First-principles data

| Formula | Symmetry | Case | observed | Functional | V/N [Å3/atom] |
|---|---|---|---|---|---|
| AlB2N2P | P3m1, trigonal | biaxially strained by -1% in the (0001) plane | - | MACE-MPA-0 (machine-learned potential) | 9.5 |
| AlNaSi | P4/nmm, tetragonal | - | volume = 21.03 Å³/atom (diffraction) | LDA | 19.9 |
| ditantalum silicide | I4/mcm, tetragonal | at p = 12 GPa | - | PET-OMAD-S (machine-learned potential) | 15.0 |
| Zn5Sr | P6/mmm, hexagonal | - | Zn5Sr (Pnma): volume = 19.59 Å³/atom (diffraction) | WC | 17.4 |
| indium(III) nitride | - | - | volume = 15.39 Å³/atom (diffraction) | PET-OMAD-S (machine-learned potential) | 15.5 |
| NbTiC2 | P4/mmm, tetragonal | - | - | PBEsol | 10.5 |
| HfCo2Si2 | I4/mmm, tetragonal | - | - | SCAN | 12.9 |
| zinc(II) selenide | P63/mmc, hexagonal | - | ZnSe (F-43m): volume = 22.76 Å³/atom (diffraction) | LDA | 17.8 |
| Cu3Au-type Cu3Pd | - | - | volume = 12.56 Å³/atom (diffraction) | PBEsol | 12.2 |
| InBNP | P3m1, trigonal | - | - | PBEsol | 13.7 |
| L12 LaTl3 | Pm-3m | - | - | r2SCAN | 28.7 |
| Al2IrLi | Fm-3m, cubic | - | volume = 13.54 Å³/atom (diffraction) | PBEsol | 13.5 |